Calculated properties

According to RPA@PBEsol, IrNiCu3Al5 in P4mm (remark: doubtful: it includes the strain energy of another functional's geometry) has a formation energy per atom of -0.44 eV/atom.
According to DFT-r2SCAN, Ca3Ag3SbP2 in P-6, no. 174 (lattice parameters set to Ca3Ag3AsP2 values) (remark: without LO-TO splitting) has a highest Γ-point phonon frequency of 265 cm⁻¹.
According to DFT (LDA), FePdCu2 in I-4m2, no. 119 (↑↑ spin arrangement) has an atomic volume of 11.9 A^3/atom.
According to DFT (LDA), Pb3STeSe in C2/m (-1.2% biaxial strain in the (100) plane) has an electron band mass of 0.12 m_e.
According to DFT-r2SCAN, Ga4Al3Sb2As5 in Imm2, no. 44 has a formation energy per atom of -0.43 eV/atom.
At the rVV10 level, SnHfMoS6 in P3m1, no. 156 (under 2 GPa) shows a DOS within ~0.2 eV of E_F of 0.228 states/eV per atom.
At the DFT-PBEsol level, RuAl2 in I4/mmm (+1% uniaxial strain along [110]) shows an atomic volume of 13.8 A^3/atom.
At the MN15-L level, MoPt3 in Pm-3m shows a DOS within ~0.2 eV of E_F of 0.712 states/eV per atom, a mean magnitude of the group velocity on the Fermi surface of 3.808 10⁵ m/s, a spin polarization around the Fermi energy of 70.42 % and a largest single-site spin moment (m_max) of 2.039 μB.
At the DFT-r2SCAN level, Mg5HgS4Se2 in P3m1, no. 156 (-3% isotropic strain within the (11-20) plane) shows an atomic volume of 23.7 A^3/atom.
According to SevenNet-0 (machine-learned potential), LiY2OsO6 in P2_1/c, no. 14 has a lowest Γ-point phonon frequency excluding acoustic modes (imaginary reported as negative) of 55.82 cm⁻¹.
At the optB88-vdW level, FeTa2TeS5 in Cm (remark: doubtful: it includes the strain energy of another functional's geometry) shows a formation energy per atom of -0.85 eV/atom.
According to DFT-r2SCAN, Pb2GeHgTe4 in Cmmm, no. 65 has a formation energy per atom of -0.21 eV/atom.
At the DFT-PBEsol level, Hg3ZnS2Se2 in P3m1, no. 156 (+1% strain applied along the [1-100] axis) shows a strain energy per atom of 0.266 meV atom⁻¹ and a uniaxial tensile stress (negative in compression) of 0.397 GPa.
According to PET-OMAD-S (machine-learned potential), Au5Cu4Bi in P3m1, no. 156 has an atomic volume of 16.8 A^3/atom.
According to DFT-r2SCAN, Ba3Mg6Pt3Ag2Au in Fmm2, no. 42 has a length of lattice vector a of 6.283 angstrom, a b-axis length of 18.90 angstrom, a unit-cell parameter c of 12.29 angstrom, a density of 7.079 g/cm^3, a mean nearest-neighbour distance of 2.863 angstrom and a min. Au–1NN distance of 2.810 angstrom.
According to PET-OMat-S (machine-learned potential), Ba2AlBi5 in I4mm, no. 107 has a bulk modulus of 33 GPa.
At the v2-sregTM level, Sn2Cu5S7 in C2 shows a computed bandgap energy of 0.00 eV. In the lab, Sn2Cu5S7 (C2) shows an optical gap of 1.45 eV (film, 298 K, slight Cu2-xS impurity, Tauc plot).
At the DFT-r2SCAN level, Tl14Mn2O9 in P3 shows a largest single-site spin moment (m_max) of 4.360 μB.
At the WC level, VFe2Al in P4/mmm, no. 123 shows a formation energy per atom of -0.42 eV/atom.
According to r2SCAN+D3(BJ), C8H8Br4 in P2_1/c, no. 14 (under 1.5 GPa) has a length of lattice vector a of 6.356 angstrom, a b-axis length of 12.01 angstrom, a unit-cell parameter c of 7.859 angstrom, a density of 2.941 g/cm^3, a mean nearest-neighbour distance of 1.299 angstrom and a min. C–1NN distance of 1.086 angstrom. When C8H8Br4 (P21/c) is measured, a = 6.603 Å (173 K, X-ray diffraction, on the paper's own axes).
According to OFR2, CrFe2Ni9 in P4/mmm, no. 123 has a net magnetic moment μ of 1.07 Bohr magnetons per atom.
According to DFT-HSE06, Sc2Ru3Co in R-3m (+2% uniaxial strain along [0001]) has a computed bandgap energy of 0.00 eV.
At the DFT-HSE06 level, chalcopyrite ZnSiAs2 in I-42d (+1.2% uniaxial strain along [001]) (remark: doubtful) shows an electron band mass of 0.30 m_e.
At the DFT-HSE06 level, Cs2Cu2Cd2Se3S in Cm (+2.25% uniaxial strain along [100]) shows a computed E_g (direct) of 3.146 eV, a strain energy per atom of 1.047 meV atom⁻¹ and a uniaxial tensile stress (negative in compression) of 0.488 GPa.